Computed values

We ran DFT-PBEsol on CaRuN3 (space group Cmcm) and found that its formation energy is -0.29 eV per atom.
We ran rev-vdW-DF2 on MoMn3Te8 (space group R-3m) and found that its magnetic moment is 0.73 μB per atom.
We ran MACE-MPA-0 (machine-learned potential) on Cu₅Ge (space group R32, rhombohedral) and found that its elastic constant C44 is 37.70 GPa, its Poisson's ratio (Hill average) is 0.360, its longitudinal speed of sound in a polycrystal is 4.536 km/s, its transverse speed of sound in a polycrystal is 2.119 km/s and its elastic Debye temperature is 305.8 K.
We ran Stillinger-Weber (force field) on HgCdS2 (space group R3m) and found that its lowest optical phonon at the zone centre (negative if imaginary) is 74.46 cm⁻¹.
We ran DFT-PBEsol on Co₄RhNiAl₆ (space group Imm2, orthorhombic) (+0.5% strain applied along the [001] axis) and found that its volume is 11.7 Å³ per atom.
We ran DFT-PBEsol on U₂Ru₃Al (space group P6₃/mmc, hexagonal) and found that its volume is 16.4 Å³ per atom.
We ran GLLB-SC on tetragonal BaCu₂S₂ (-0.75% strain applied along the [110] axis) and found that its calculated band gap is 2.09 eV. As measured, unstrained BaCu2S2 (α, Pnma) has a band gap of 2.3 eV.
We ran DFT-PBEsol on NaInS₂ (space group R-3m, rhombohedral) and found that its static dielectric constant is 14.6.
When Ag4CuAuTa2Te8 (space group I-4m2) is calculated with DFT (r2SCAN), the hole mass (harmonic mean over directions) is 0.441 m_e.
When AgGaGeSe4 (space group I-4) is calculated with DFT (LDA), the calculated smallest direct gap is 0.946 eV. Measurements on Ag0.5Ga0.5Ge0.5Se2 (alloy, I-42d) find a band gap of 1.85 eV (optical absorption).
When rubidium dibromoiodide (RbIBr₂) (space group R-3m, rhombohedral) (same cell size and shape as KIBr₂) is calculated with PBE0-1/3+SOC, the calculated band gap is 4.06 eV.
We ran optPBE-vdW on Co₄Ni₃Cu (space group P2/m, monoclinic) and found that its magnetic moment is 1.02 μB per atom.
When SrLiAs (space group P63/mmc) is calculated with DFT-PBEsol, the hole mass (harmonic mean over directions) is 0.200 m_e.
We ran LAK on MoAg₄ (space group I4/m, tetragonal) and found that its density of states within about 0.2 eV of the Fermi level is 0.398 states/eV per atom, its spin polarisation near the Fermi level is -5.21 % and its largest spin moment on one atom is 3.010 μB.
When Cd₃Zn₂Se₅ (space group I-4m2, tetragonal) is calculated with Stillinger-Weber (force field), the shear modulus (Hill average) is 29.72 GPa, the Young's modulus (Hill average) is 76.19 GPa, the elastic constant C11 is 108.0 GPa, the elastic constant C12 is 30.44 GPa, the elastic constant C13 is 39.98 GPa and the elastic constant C33 is 87.58 GPa.
When MoPd₄Ni₃ (space group I4/mmm, tetragonal) (pressurized to 6 GPa) is calculated with DFT-PBEsol, the density of states within about 0.2 eV of the Fermi level is 1.167 states/eV per atom, the spin polarisation near the Fermi level is -14.96 % and the largest spin moment on one atom is 0.219 μB.
We ran LAK on MnFe₂Sn₃ (space group Cmmm, orthorhombic) (remark: doubtful: it includes the strain energy of another functional's geometry) and found that its formation energy is 0.18 eV per atom.
We ran LAK on MgHgSe2 (space group C2/m) and found that its density of states within about 0.2 eV of the Fermi level is 0.233 states/eV per atom.
We ran PET-OMat-S (machine-learned potential) on RbKAuAs (space group P2₁/m, monoclinic) and found that its bulk modulus is 18 GPa.
We ran DFT-PBEsol on La₂BiAs (space group P4/mmm, tetragonal) and found that its lowest optical phonon at the zone centre (negative if imaginary) is 59.44 cm⁻¹.
We ran DFT (r2SCAN) on Rb₂MgCdF₆ (space group Fm-3m, cubic) (+1% equibiaxial strain in (001)) and found that its energy relative to the unstrained cell is 1.001 meV/atom and its mean in-plane stress, positive in tension is 1.440 GPa.
We ran HSEsol on InGa₂ (space group I4/mmm, tetragonal) (+1% strain applied along the [100] axis) (remark: doubtful: differences from other cells or methods may come from unequal k-meshes, smearings or other settings) and found that its volume is 20.4 Å³ per atom.
When TaPt₆Sb (space group P4/mmm, tetragonal) is calculated with MACE-MPA-0 (machine-learned potential), the lowest optical phonon at the zone centre (negative if imaginary) is 18.20 cm⁻¹.
We ran PET-OMat-S+D3(BJ) (machine-learned potential) on C3H9ClSn (space group P21/m) and found that its volume is 11.7 Å³ per atom.
When YAu₂SnAl (space group P4/nmm, tetragonal) is calculated with LAK, the formation energy is -0.53 eV per atom.
When MnPd2PtNi4 (space group P4/mmm) is calculated with DFT (r2SCAN), the density of states within about 0.2 eV of the Fermi level is 0.995 states/eV per atom, the spin polarisation near the Fermi level is -66.04 %, the largest spin moment on one atom is 3.959 μB and the orbital moment of the most magnetic element is 0.008 μB.
We ran DFT (r2SCAN) on FePdB₂ (space group Imma, orthorhombic) (antiferromagnetic order between adjacent (110) planes) and found that its calculated band gap is 0.00 eV.
We ran DFT-PBEsol on BaPt2As (space group I-42d) and found that its volume is 27.0 Å³ per atom.
We ran TM on SbSe (space group Imm2, orthorhombic) (-3% equibiaxial strain in (010)) and found that its density of states within about 0.2 eV of the Fermi level is 0.090 states/eV per atom.
We ran SevenNet-l3i5 (machine-learned potential) on TiNb2Ru4Al (space group R-3m) (R-3m order with 100% unlike pairs) and found that its volume is 15.1 Å³ per atom.
We ran hybrid DFT (HSE06) on HfTaAg (space group P4/nmm, tetragonal) and found that its lowest optical phonon at the zone centre (negative if imaginary) is 71.85 cm⁻¹.
When Ti₄Ni₃ (space group P6/mmm, hexagonal) is calculated with DFT (r2SCAN), the calculated band gap is 0.00 eV.